First-principles data

Compound & Space group & Case & experiment & Theory & Remark & Result \\
\hline
Al$_5$Ni & C2/m & ε_[100] = -3%, uniaxial & - & DFT-PBE & - & largest Al–ligand distance in the first coordination shell 2.930 angstrom; mean strain normal to the load axis 1.235 % \\
ZnCdCaS$_3$ & P3m1 & ε$_{biax}$ = +2% in the (0001) plane & - & BLYP & - & calculated direct gap E$_g$,dir 1.437 eV \\
HfZr$_2$Ba$_3$O$_9$ & P$\bar{3}$m1 & - & - & MACE-MPA-0 (machine-learned potential) & - & cell volume per atom 15.2 Å3/atom \\
TaScMg$_2$ & Pmm2 & ε$_{biax}$ = +1.6% in the (001) plane & - & PET-OMat-S (machine-learned potential) & - & strain energy 4.167 meV/atom; average in-plane normal stress (+ tensile, − compressive) 1.963 GPa \\
BiSbI$_6$ & - & two-dimensional structure, uniaxial Δa/a$_0$ = -2%, with a the shortest lattice vector & - & DFT-HSE06 & - & calculated VBM–CBM gap 2.92 eV \\
HfSi$_3$C$_4$ & P3m1 & - & - & DFT-PBE & without LO-TO splitting & top zone-centre optical mode 858 cm^-1 \\
GaAlSb2 & Pmn21 & - & - & DFT-PBE & - & frequency of the lowest Γ-point optical mode (negative values denote imaginary frequencies) 53.09 cm^-1 \\
KGdO2 & R-3m & - & - & DFT-PBEsol & - & frequency of the lowest Γ-point optical mode (negative values denote imaginary frequencies) 98.16 cm^-1 \\
ordered Co$_3$Sn$_{0.5}$Ge$_{0.5}$C & P4/mmm & - & - & DFT-PBEsol & - & volumetric mass density 9.012 g/cm3; avg. NN distance r$_{NN}$ 2.018 angstrom; a-axis lattice constant 3.734 angstrom; cell length c 7.518 angstrom; average Co-site bond length (2 nearest neighbors) 1.876 angstrom \\
zirconium nitride (ZrN) & Fm$\bar{3}$m & same cell size and shape as InN & unstrained ZrN (B1, Fm-3m): Debye temperature = 515 K (calorimetric, computed per mole of metal atoms, not per mole of all atoms, low-temperature specific heat) & PET-OMat-S (machine-learned potential) & - & longitudinal sound velocity v$_l$ (polycrystalline) 6.844 km s⁻¹; shear sound speed (polycrystalline) 3.978 km s⁻¹; Debye temperature Θ$_D$ from the average sound velocity 557.5 K \\
MoReS2Se2 & P-6m2 & - & - & MACE-MPA-0 (machine-learned potential) & doubtful: it includes the strain energy of another functional's geometry & heat of formation -0.46 eV per atom \\
NiCo & R$\bar{3}$m & - & - & DFT-PBEsol & - & cell volume per atom 10.4 Å3/atom \\
CsCl-type AgSc & - & - & - & MS2 & - & calculated VBM–CBM gap 0.00 eV \\
CuNi$_4$La & P$\bar{6}$m2 & - & - & DFT-PBEsol & - & magnetic moment per atom 0.10 μB/atom \\
B$_3$N$_2$P & P$\bar{6}$m2 & - & - & rev-vdW-DF2 & - & heat of formation -0.31 eV per atom \\
low cristobalite (silica) & - & ε_[001] = -1%, uniaxial & unstrained SiO2 (P41212): volume = 14.27 Å³/atom (296 K, diffraction) & non-SCC DFTB (tight binding) & - & cell volume per atom 13.4 Å3/atom \\
Bi$_4$Sb$_2$Te$_9$ & - & two-dimensional structure, isotropic in-plane strain of +1% & - & DFT-HSE06 & - & EA 4.40 eV \\
WC-type tungsten mononitride & - & +1% axial strain along [1$\bar{1}$00] at fixed cross-section & - & PET-OMat-S (machine-learned potential) & - & frequency of the lowest Γ-point optical mode (negative values denote imaginary frequencies) 309.0 cm^-1 \\
HgCdPCl & Pmm2 & ε$_{biax}$ = -2.4% in the (010) plane & - & PBEsol+D3 & doubtful & direction-averaged hole mass m$_h$ (harmonic mean) 0.463 m0 \\
Al$_3$Se$_2$S & Cm & - & - & PET-OMAD-S+D3(BJ) (machine-learned potential) & - & incompressibility 38 GPa \\
ordered CdSe$_{0.5}$Te$_{0.5}$ & R3m & - & - & PET-MAD-S 1.6 (machine-learned potential) & - & energy relative to the P3m1 phase 0.43 meV/atom \\
VCaS$_3$ & P4mm & - & - & SevenNet-0 (machine-learned potential) & doubtful: it relaxed to a cell whose proportions differ from the given one's by over 8% & incompressibility 42 GPa \\
yttrium orthoaluminate (YAlO$_3$) & I4/mcm & - & - & DFT-PBE & - & calculated direct gap E$_g$,dir 3.708 eV \\
berlinite aluminum phosphate & - & ε$_{biax}$ = -2% in the (0001) plane & - & DFT-PBE & - & electron effective mass 0.51 m0 \\